{"formula": "terbium iron garnet (Fe₅Tb₃O₁₂)", "xc": "HSE06", "formation energy [eV/atom]": -2.5}
{"formula": "Ba2YCu3O7", "sg": "Pmmm", "xc": "LAK", "formation energy [eV/atom]": -2.1, "measured": "formation enthalpy = -2660 kJ/mol (solution calorimetry)"}